Computed values

HSE run on C16 Zr2Ni finished: formation energy from the elements = -0.28 eV per atom; vs experimental value: formation enthalpy -112 kJ/mol (powder, calorimetry)